| Compound | Symmetry | Case | lab value | Theory | Theoretical band gap [eV] |
|---|---|---|---|---|---|
| ScSb3SeTe5 | R3m | - | - | HSE06+D3(BJ) | 0.5 |
| GaAl2As3 | Cmc2_1 | - | - | B3LYP | 2.5 |
| Y3CuAl3Ge2 | P-62m | - | - | r²SCAN | 0.0 |
| W4Rh | I4/mmm | - | - | PBEsol+DMFT | 0.0 |
| TaNbAsP | Pmm2 | -3% (001) biaxial strain, out-of-plane dimension fixed | - | HSE12s | 0.0 |
| TiAlSi | Cmcm | - | - | HSE12 | 0.0 |
| Rb2K3LiO2Te | Pmm2 | - | - | r²SCAN | 1.2 |
| InAl4NAs4 | Imm2 | - | - | HSE | 1.3 |
| Zr3TiBi2P2 | P3m1 | - | - | r²SCAN | 0.0 |
| ZrAs2O6F2 | P-3m1 | at 8 gigapascals | - | r2SCAN0 | 6.8 |
| SrGeTeO6 | P312 | - | - | rev-vdW-DF2 | 3.3 |
| RbScTe2 | R-3m | - | - | HSE | 1.6 |
| bismuth indate | Cm | - | - | HSE | 3.7 |
| Ru5Ga | Cmmm | - | - | N12 | 0.0 |
| Sr5CaAg4Hg2 | C2/m | - | - | HSE | 0.0 |
| Ba2LaNbO6 | C2/m | +2% strain along [010], no Poisson relaxation | - | DD-RSH-CAM+SOC | 5.7 |
| scandium niobate | C2/m | - | ScNbO4 (monoclinic wolframite-type, P2/c): band gap = 4.8 eV (powder, UV-vis diffuse reflectance) | GW (G0W0 from PBEsol) | 5.1 |
| ordered In0.75Al0.25P | R3m | at the lattice parameters of In3AlAs4 | In0.75Al0.25P (alloy, P63mc): band gap = 2.05 eV (nanostructure, 300 K, cathodoluminescence) | r2SCAN+rVV10 | 0.8 |
| Zn2STe | P3m1 | +3% uniaxial strain along [11-20] | unstrained ZnS0.5Te0.5 (alloy): band gap = 2.36 eV | HSE | 1.2 |
| cubic perovskite barium zirconium sulfide | - | - | BaZrS3 (distorted perovskite, Pnma): band gap = 1.83 eV (powder, diffuse reflectance and transmittance) | WC | 0.4 |
| CdHgZn2Te4 | Cm | +2% strain along [100], no Poisson relaxation | - | DD-RSH-CAM | 1.3 |
| Mg3CaO4 | Pmmm | - | - | r²SCAN | 4.9 |
| SrBeAsH | P3m1 | - | - | GGA-PBEsol | 1.4 |
| barium molybdate | I4_1/amd | - | BaMoO4 (I41/a): band gap = 4.43 eV (Urbach fit of absorption edge) | GGA-PBEsol | 3.9 |